Simulation summary

1. TaNbC2 (P4/mmm), -0.75% uniaxial strain along [110]: PET-OMat-S (machine-learned potential) volume 11.3 Å³/atom
2. tetragonal MnBaSb2 (I4/mmm, #139): PET-OMat-S (machine-learned potential) volume 30.5 Å³/atom; vs observed: volume 31.22 Å³/atom (diffraction)
3. tetragonal WZrO5 (I4mm, #107): LDA volume 18.8 Å³/atom
4. cubic ZnFe5O8 (F-43m, #216): PET-OMat-S (machine-learned potential) volume 11.3 Å³/atom
5. cubic indium monobismuthide (Fm-3m, #225): SevenNet-l3i5 (machine-learned potential) volume 31.4 Å³/atom; vs observed: InBi (P4/nmm): volume 29.88 Å³/atom (diffraction)
6. cubic AlRuBi2O6 (Fm-3m, #225), at 4 gigapascals: PET-OMat-S (machine-learned potential) volume 11.4 Å³/atom
7. rhombohedral ordered SbAl0.5Ga0.5O3 (R-3, #148), at 15 gigapascals: PET-OMAD-S (machine-learned potential) volume 10.4 Å³/atom
8. tetragonal zirconium(IV) oxide (P42/nmc, #137), under biaxial strain of -1.6% in the (001) plane: rigid-ion Morse (force field) (remark: doubtful) volume 10.7 Å³/atom; vs observed: unstrained ZrO2 (P42/nmc): volume 11.16 Å³/atom (diffraction)
9. rhombohedral LaBa2SbO6 (R-3, #148): r2SCAN volume 16.1 Å³/atom
10. orthorhombic In2TeP (Imma, #74), at 4 gigapascals: LDA volume 23.4 Å³/atom
11. tetragonal SnSi2Ge3 (I-4m2, #119), under biaxial strain of -0.75% in the (001) plane: PET-OMat-S (machine-learned potential) volume 24.2 Å³/atom
12. demicheleite-(I) (bismuth thioiodide): PBE+D3(BJ) volume 29.9 Å³/atom; vs observed: volume 29.62 Å³/atom (diffraction)